DFT results

## CsC2O2 [C2/m, No. 12], uniaxially strained by +1.2% along [010]
MS1 results
remark: doubtful: it relaxed to a cell whose proportions differ from the given one's by over 8%
average volume per atom: 20 Å³ per atom

## Ga3AlAs3Bi [R3m, No. 160]
PET-MAD-S 1.6 (machine-learned potential) results
average volume per atom: 25 Å³ per atom

## alpha-lithium boronitride
PET-OMat-S (machine-learned potential) results
average volume per atom: 9 Å³ per atom
observed: volume = 9.45 Å³/atom (diffraction)

## HfZrC2 [Pmmn, No. 59]
PBEsol results
average volume per atom: 12 Å³ per atom